DFT results

| Compound | Space group | System | Functional | Remark | Result | lab value |
|---|---|---|---|---|---|---|
| TlMgVO4 | R3 | - | DFT-r2SCAN | - | density 4.46 g/cm^3; formation energy with respect to competing phases 40 meV/atom; cohesive energy 5.19 eV per atom | - |
| Ga4Hf3O12 | R3 | - | DFT-r2SCAN | - | formation energy from the elements -2.78 eV per atom | - |
| Mo2Be10C7 | R-3m | - | DFT-r2SCAN | - | formation energy with respect to competing phases 1 meV/atom; cohesive energy 5.66 eV per atom | - |
| La2Pt2In | P4/mbm | - | DFT-r2SCAN | - | formation energy from the elements -1.16 eV per atom | - |
| alpha-AgSbS2 | C2/c | - | DFT-HSE06 | - | calculated smallest direct band-gap energy E_g,dir 2.15 eV | band gap 1.7 eV (miargyrite) |
| Er2CuO4 | I4/mmm | - | DFT-r2SCAN | 4f moments left out | largest atom-resolved magnetic moment 0.48 μ_B; volume magnetization μ_0M 0.00 T; energy change from FM to the most stable non-FM ordering -46 meV per magnetic atom | - |
| RbW3Se3 | P63/m | - | DFT-r2SCAN | - | formation energy from the elements -0.63 eV per atom | - |
| BaSn(BO3)2 | P6_3/m | - | DFT-r2SCAN | - | net magnetic moment μ 0.00 Bohr magnetons per atom | - |
| zircon-type LuPO4 | I41/amd | - | G0W0@r2SCAN, before the exciton | - | calculated QP gap E_g (G₀W₀, no e–h interaction) 9.23 eV | - |
| 2H delafossite CuCoO2 | - | NSP calculation | r2SCAN+U | - | formation energy from the elements -1.05 eV per atom | - |
| K2Cd3As4 | Ibam | - | r2SCAN+rVV10 | - | atomic volume 26.7 Å³ per atom | - |
| LiSi | I41/a | - | DFT-r2SCAN | - | formation energy from the elements -0.21 eV per atom | formation enthalpy -36.61 kJ/mol (powder, 298 K) |
| Ni3As5Te | Pmn2_1 | - | DFT-r2SCAN | - | density 7.23 g/cm^3; formation energy with respect to competing phases 34 meV/atom; cohesive energy 3.63 eV per atom; electronic DOS g(E_F) 0.38 per eV per atom | - |
| LaBiS3 | Pnma | - | HSE06+D3 | - | formation energy from the elements -1.49 eV per atom | - |
| Li3Rh4Ga | Im-3m | - | DFT-r2SCAN | - | density 8.35 g/cm^3; formation energy with respect to competing phases 133 meV/atom; cohesive energy 3.90 eV per atom; electronic DOS g(E_F) 0.92 per eV per atom | - |
| Nd2CuZn | Pm-3m | - | DFT-r2SCAN | 4f moments left out; the magnetic order is undecided | largest atom-resolved magnetic moment 0.07 μ_B; volume magnetization μ_0M 0.04 T; spin polarization ratio at the Fermi energy (absolute value) 24 %; energy change from FM to the most stable non-FM ordering 2 meV per magnetic atom | - |
| LiCaMgSiN3 | C2/m | - | DFT-r2SCAN | - | density 2.90 g/cm^3; formation energy with respect to competing phases 3 meV/atom; cohesive energy 4.69 eV per atom | - |
| TlFe3O6 | P312 | - | r2SCAN+U | - | largest atom-resolved magnetic moment 3.95 μ_B; volume magnetization μ_0M 0.00 T; energy change from FM to the most stable non-FM ordering -33 meV per magnetic atom | - |
| RbPaS3 | C2/m | - | DFT-r2SCAN | - | density 4.51 g/cm^3; formation energy with respect to competing phases 70 meV/atom; cohesive energy 4.92 eV per atom | - |
| RhZn2 | Cmcm | - | DFT-PBE | - | density 9.28 g/cm^3; formation energy with respect to competing phases -36 meV/atom; cohesive energy 3.02 eV per atom; electronic DOS g(E_F) 0.23 per eV per atom | - |
| CsAuO2 | Cmcm | - | DFT-HSE06 | - | formation energy from the elements -0.73 eV per atom | - |
| LiNi2FeO4 | P2/c | - | r2SCAN+U | - | calculated smallest direct band-gap energy E_g,dir 2.46 eV | - |
| PbSnO3 | P-31c | - | DFT-r2SCAN | - | net magnetic moment μ 0.00 Bohr magnetons per atom | - |
| CaCrSb | P4/nmm | - | DFT-r2SCAN | - | density 4.77 g/cm^3; formation energy with respect to competing phases 28 meV/atom; cohesive energy 3.41 eV per atom | - |
| VRh2Al2 | P4mm | - | DFT-r2SCAN | the magnetic order is undecided | largest atom-resolved magnetic moment 1.44 μ_B; volume magnetization μ_0M 0.00 T; spin polarization ratio at the Fermi energy (absolute value) 0.0 %; energy change from FM to the most stable non-FM ordering -1.2 meV per magnetic atom | - |
| GdOsB2 | Pnma | - | DFT-r2SCAN | - | net magnetic moment μ 1.72 Bohr magnetons per atom | - |
| K2Pd3Se4 | Fddd | - | r2SCAN+rVV10 | - | net magnetic moment μ 0.00 Bohr magnetons per atom | - |
| CdMn3S4 | P-43m | - | DFT-r2SCAN | - | largest atom-resolved magnetic moment 4.19 μ_B; volume magnetization μ_0M 0.00 T; energy change from FM to the most stable non-FM ordering -130 meV per magnetic atom | - |
| Fe3Ni3Ge2 | R3m | - | DFT-r2SCAN | - | atomic volume 11.7 Å³ per atom | - |
| δ-AlO(OH) | Pmn2_1 | - | DFT-PBE | - | density 3.42 g/cm^3; formation energy with respect to competing phases 35 meV/atom; cohesive energy 5.23 eV per atom | density 3.533 g/cm³ (δ) |
| KReO2(CN)2 | P4/mmm | - | DFT-r2SCAN | - | density 3.81 g/cm^3; formation energy with respect to competing phases 196 meV/atom; cohesive energy 5.56 eV per atom; electronic DOS g(E_F) 0.13 per eV per atom | - |
| CaCO3 | P-1 | - | DFT-r2SCAN | - | calculated E_gap 5.49 eV | - |